r²SCAN predicts that Sr3In2O6 (space group I4/mmm) (-0.75% biaxial strain in the (001) plane) has a volume of 15.7 Å^3/atom.
PBEsol gives Ga2AlF6 (space group C2/m) a volume of 12.6 Å^3/atom.
PBEsol gives Be2CuInTe4 (space group I-42m) a volume of 25.7 Å^3/atom.
r²SCAN predicts that LaLi3Al2 (space group P6/mmm) (+1% uniaxial strain along [11-20]) has a volume of 20.9 Å^3/atom.
rev-vdW-DF2 gives Mo3Se4Te2 (space group P3m1) a volume of 22.8 Å^3/atom.
PBEsol predicts that BaLa2MgS5 (space group I4/mcm) (+1% axial strain in the [110] direction) has a volume of 24.1 Å^3/atom.
In the lab, ZnTe (F-43m) shows a volume of 28.22 Å³/atom (diffraction). SevenNet-0 (machine-learned potential) gives ZnTe (space group F-43m) a volume of 29.6 Å^3/atom.
LDA gives Hg2PbBi5 (space group Cm) a volume of 28.3 Å^3/atom.
WC gives LuZnSn2 (space group P4/nmm) a volume of 21.7 Å^3/atom.
Experimentally, unstrained CaTiO3 (I4/mcm) has a volume of 11.76 Å³/atom (298 K, diffraction). HSE06 gives tetragonal CaTiO3 (space group I4/mcm) (-0.75% axial strain in the [110] direction) a volume of 11.1 Å^3/atom.
Measurements on KNbO3 (P4mm) at ambient pressure find a volume of 12.98 Å³/atom (diffraction). HSE06 predicts that cubic KNbO3 (at a pressure of 12 GPa) has a volume of 12.0 Å^3/atom.
HSE06 gives SrTaNO2 (space group Pmc21) (+2% axial strain in the [010] direction) a volume of 13.4 Å^3/atom.
OFR2 predicts that SrSn2Se3 (space group Immm) has a volume of 27.8 Å^3/atom.
MACE-MPA-0 (machine-learned potential) predicts that Ag3BiSe4 (space group Pmm2) has a volume of 29.5 Å^3/atom.
r²SCAN gives Ag3AuZn2O8 (space group P-1) a volume of 11.7 Å^3/atom.
HSE06 gives Sc6Zn4CdSi (space group Cmmm) a volume of 19.1 Å^3/atom.